Au$_8$Ag (space group I4/mmm) by DFT-r2SCAN => energy of formation 0.0 eV per atom
RbLiTe (space group P4/nmm) by optB88-vdW => mean electron mass 0.21 electron masses
InGaSe$_3$ (space group Cc), (010) face, 6.0 Å thick layer by DFT-PBEsol => electron affinity 4.4 eV
PtRh$_2$S$_4$ (space group I4$_1$/amd) by DFT-r2SCAN => lattice constant a 7.065 Å, lattice constant c 9.608 Å
Ag$_9$In$_2$Ga (space group P4/mmm), neutral He interstitial (He$_\text{i}$), calculated in a cell of 24 atoms by DFT-r2SCAN => density of states within about 0.4 eV of the Fermi level 0.286 states/eV per atom
Y$_8$GaTe$_4$S$_3$ (space group R$\bar{3}$m), neutral N interstitial (N$_\text{i}$), relative to the pure elements, supercell of 32 atoms by OFR2 (remark: doubtful: it includes the strain energy of another functional's geometry) => defect formation energy -1.3 eV
PdAuCuSn$_2$, (11$\bar{2}$0)-oriented film, around 9 Å in thickness, indices relative to the ordered structure's axes by DFT-PBEsol => lattice constant a 5.525 Å, lattice constant b 7.616 Å, mean distance to the nearest neighbour 2.656 Å, height between the outermost atoms 7.128 Å
Ca$_3$Mg$_3$In$_2$Ga (space group P$\bar{6}$2m) by PET-OMat-S (machine-learned potential) => energy of formation -0.3 eV per atom
ZrCu2Sn (space group P63/mmc) by DFT-PBEsol => energy of formation -0.3 eV per atom
Cs$_2$MgI$_4$ (space group I4/mmm), (100) face, 14.5 Å thick layer by MS2 (remark: doubtful: it includes the strain energy of another functional's geometry) => surface energy 0.1 J/m²
A15 Mo3Al (space group Pm-3n), In substituting for Al, 1 in 8 by PET-MAD-S 1.6 (machine-learned potential) => substitution energy 1.6 eV
B2 cobalt monoaluminide (space group Pm$\bar{3}$m) by HSE03 => density of states within about 0.4 eV of the Fermi level 0.289 states/eV per atom
MnCo$_2$Si (space group P4/mmm), neutral Co vacancy defect (Vac$_\text{Co}$), calculated in a cell of 32 atoms by DFT-PBEsol => density of states within about 0.4 eV of the Fermi level 0.450 states/eV per atom, net spin moment of the cell 37.03 μB, largest spin moment on one atom 2.952 μB
MgLa$_2$IrO$_6$, (010)-oriented film, around 8 Å in thickness by optB88-vdW => work function 4.6 eV
TiCu$_4$ (space group Pnma) by DFT-r2SCAN => lattice constant a 4.475 Å, lattice constant b 4.299 Å, lattice constant c 12.82 Å, density 8.134 g/cm³, mean distance to the nearest neighbour 2.517 Å, shortest distance between two atoms 2.476 Å [expt.: a = 4.53, b = 4.342, c = 12.93 Å (electron diffraction, on the paper's own axes)]
CrNi$_5$Zn$_4$ (space group P4/mmm), (110) face, 5.5 Å thick layer by DFT-PBEsol (remark: doubtful: the cells may be in different spin or electronic states, so their differences needn't come from the stated change) => density of states within about 0.2 eV of the Fermi level 0.549 states/eV per atom
LaNiSiN (space group P4/nmm), (100) face, 9.5 Å thick layer by optB86b-vdW (remark: doubtful: it includes the strain energy of another functional's geometry) => surface energy 1.8 J/m²
YScO$_2$ (space group R$\bar{3}$m), Bi-for-Sc substitution (Bi$_\text{Sc}$), 1 of 7 replaced by DFT-r2SCAN => lattice constant a 3.528 Å, lattice constant c 18.69 Å, mean distance from the doped site to its 2 nearest neighbours 2.387 Å, change in volume per atom 0.536 %
Ga6PAs5 (space group Pm), Sn substituting for As (site 3 of 5), 1 in 10 by DFT-r2SCAN => substitution energy 1.9 eV
ilmenite NiTiO3 (space group R-3), Mo substituting for Ti, 1 in 8 by DFT-r2SCAN (remark: not the ground state; doubtful) => lattice constant a 5.030 Å, lattice constant c 13.78 Å, mean distance from the doped site to its 6 nearest neighbours 2.015 Å, change in volume per atom 0.611 %
MgIrZn$_2$O$_6$ (space group R3), neutral Ir vacancy defect (Vac$_\text{Ir}$), calculated in a cell of 40 atoms by r²SCAN+rVV10+SOC => density of states within about 0.4 eV of the Fermi level 0.488 states/eV per atom
AgCuGa$_2$Se$_2$Te$_2$ (space group C2), Sb-for-Te substitution (Sb$_\text{Te}$), 1 of 10 replaced by DFT-PBEsol => substitution energy 1.0 eV
GeAsSe (space group C2/m), ultrathin sheet, 3-layer stack by r²SCAN+D3(BJ) => electron affinity 4.2 eV
ordered AlP$_{0.4}$As$_{0.2}$Sb$_{0.4}$ (space group Imm2), neutral As-on-P antisite (As$_\text{P}$), relative to the pure elements, supercell of 70 atoms by PET-OMAD-S+D3(BJ) (machine-learned potential) => defect formation energy 0.2 eV